Computed values

Within GGA-PBEsol, NaCl-type sodium bromide is found to have a frequency of the highest optical mode at Γ with LO–TO splitting of 203 cm-1 and a LO phonon frequency at Γ of 203 cm-1. In the lab, it shows a zone-centre LO phonon of 209 cm⁻¹ (infrared reflectivity oscillator fit). alpha-TeO2 (P41212) (on the r2SCAN structure) was studied in GLLB-SC, where its computed min. direct gap equals 4.90 eV. As measured, it has a smallest direct gap of 3.79 eV (alpha-TeO2 (paratellurite), powder, diffuse reflectance spectroscopy). Within HSE, chalcopyrite silver gallium selenide (I-42d, No. 122) is found to have a static dielectric constant κ of 9.7. When it is measured, the static permittivity is 9.05 (in the basal plane, 300 K, infrared). Within r²SCAN with independent particles and HSE06's gap, where absorption reaches 1 per μm, zinc-blende CuCl (F-43m) (on the r2SCAN structure) is found to have a computed optical gap of 2.42 eV. Experimentally, CuCl (F-43m) has a band gap of 3.4 eV (direct). Within r²SCANh, orthorhombic bismuth selenoiodide (Pnma, No. 62) (on the r2SCAN+rVV10 structure) is found to have a computed band gap E_g of 2.29 eV. As measured, it has a band gap of 1.29 eV (powder, diffuse reflectance). orthorhombic Pb3(B3O7)(NO3) (Pnma, No. 62) was studied in GGA-PBEsol, where its length of lattice vector a equals 10.406 Å, its unit-cell parameter b equals 8.072 Å and its c-axis length equals 11.019 Å. Measurements on it find a = 10.348, b = 7.891, c = 11.212 Å (293 K, diffraction, on the paper's own axes). Within r²SCAN+D4, NaCl-type neodymium nitride is found to have a length of lattice vector a of 5.144 Å. When NdN (Fm-3m) is measured, a = 5.15 Å (NaCl type). wurtzite cadmium selenide was studied in HSE, where its enthalpy of formation equals -0.76 eV atom⁻¹. When it is measured, the formation enthalpy is -147.1 kJ/mol, or -0.7623 eV/atom (α, 298.15 K, third-law evaluation, Knudsen effusion vapour pressure). Within rVV10, cubic potassium (Im-3m, No. 229) is found to have a C33 of 4.7 GPa, a C44 of 2.9 GPa and a C66 of 2.9 GPa. In the lab, it shows a C44 of 1.88 GPa (single crystal). chalcopyrite CuAlSe2 (I-42d) was studied in r²SCAN+D3, where its enthalpy of formation equals -0.73 eV atom⁻¹. Within BEEF-vdW, Zr2Co (I4/mcm) is found to have a magnetic moment per atom of 0.00 μB per atom. Within B3LYP, orthorhombic SiS2 (Ibam) (remark: it relaxed far from the starting structure) is found to have a length of lattice vector a of 9.670 Å, a unit-cell parameter b of 16.685 Å and a c-axis length of 5.639 Å. In the lab, it shows a = 5.564 Å (structure determination, on the paper's own axes). Within an optimally tuned hybrid, zincblende boron phosphide (F-43m, No. 216) (on the r2SCAN structure) is found to have a computed min. direct gap of 4.40 eV. Experiment gives BP (F-43m) a smallest direct gap of 4.25 eV (film, photo- and electroreflectance). Li2In2SiS6 (Cc) was studied in HSEsol, where its computed band gap E_g equals 3.23 eV. In the lab, Li2In2SiS6 (Cc) shows a band gap of 3.61 eV (powder). pyrophanite (manganese titanate) was studied in revPBE (remark: the highest polar mode's), where its Γ-point TO mode frequency equals 623 cm-1. Within PET-OMat (a learned potential that was trained on PBE), at its own relaxed structure and not DFT's, B1 barium sulfide is found to have an enthalpy of formation of -2.08 eV atom⁻¹. When it is measured, the formation enthalpy is -108.1 kcal/mol, or -2.344 eV/atom (298 K). Within RPBE, celestite (strontium sulfate) (remark: of the electrons alone, at long wavelengths) is found to have a refractive index n of 1.63 and a birefringence of 0.00855. In the lab, it shows a refractive index of 1.622 (celestine) and a size of the birefringence of 0.009 (celestine, at 589 nm, gamma minus alpha). Within optB86b-vdW, Ti2AlC MAX phase is found to have a length of lattice vector a of 3.054 Å and a c-axis length of 13.670 Å. As measured, it has a = 3.04, c = 13.6 Å (MAX phase). Within SCAN, defect stannite HgIn2Te4 is found to have an isotropic modulus of rigidity of 14.7 GPa, an E (polycrystalline average) of 37.5 GPa, an isotropic transverse contraction ratio of 0.274, a C11 of 40.4 GPa, a C12 of 25.3 GPa and a C13 of 20.0 GPa. Experiment gives it a C11 of 43.1 GPa (defect stannite, single crystal, 77 K, ultrasonic), a C12 of 25.4 GPa (defect stannite, single crystal, 77 K or room temperature, ultrasonic pulse superposition) and a C13 of 21.8 GPa (defect stannite, single crystal, 77 K or room temperature, ultrasonic pulse superposition). NiSO4·H2O (C2/c) was studied in r²SCAN, where its magnetic moment per atom equals 0.22 μB per atom. jeppeite (potassium hexatitanate) (C2/m, No. 12) was studied in revPBE+D3, where its length of lattice vector a equals 15.623 Å, its unit-cell parameter b equals 3.801 Å, its c-axis length equals 9.153 Å and its interaxial angle β equals 99.96 °. Within HSE06, corrected for spin-orbit coupling, tetragonal BiOI (P4/nmm) is found to have an enthalpy of formation of -0.77 eV atom⁻¹. Within optB86b-vdW, rocksalt lanthanum antimonide is found to have an enthalpy of formation of -1.29 eV atom⁻¹. In experiments on it, the formation enthalpy is -261.1 kJ/mol (300 K, direct-reaction isoperibol calorimetry). Within HSE, orthorhombic OsB2 (Pmmn) is found to have a bulk elastic modulus of 339 GPa. Experimentally, OsB2 (Pmmn) has a bulk modulus of 343 GPa (equation of state). rhombohedral sodium metaborate (R-3c, No. 167) was studied in BEEF-vdW, with its ensemble's spread, where its enthalpy of formation equals -2.29 eV atom⁻¹. In experiments on NaBO2 (R-3c), the formation enthalpy is -977 kJ/mol, or -2.531 eV/atom (298 K). K3GdF6 (P21/c) was studied in BEEF-vdW, where its cell volume per atom equals 20.5 Å^3/atom. rhombohedral potassium iodate was studied in PBE0, where its cell volume per atom equals 18.4 Å^3/atom. Measurements on KIO3 (P1) find a volume of 17.78 Å³/atom (diffraction). Within GGA-PBEsol, Th3P4-type La3Te4 is found to have an enthalpy of formation of -1.62 eV atom⁻¹. monoclinic Ba2B6O9(OH)4 (P21, No. 4) (on the r2SCAN structure) was studied in G0W0@HSE06, where its computed band gap E_g equals 9.12 eV. tetragonal CsPb2Br5 (I4/mcm) was studied in revTPSS, where its bulk elastic modulus equals 13 GPa. Measurements on it find a bulk modulus of 11.5 GPa (tetragonal layered, high-pressure diffraction). zircon-type holmium phosphate was studied in PBE0 (remark: 4f levels left out), where its computed band gap E_g equals 8.81 eV. Within r²SCAN+D4, Ni2TaAl (Fm-3m) is found to have a length of lattice vector a of 5.923 Å. Measurements on it find a = 5.96 Å.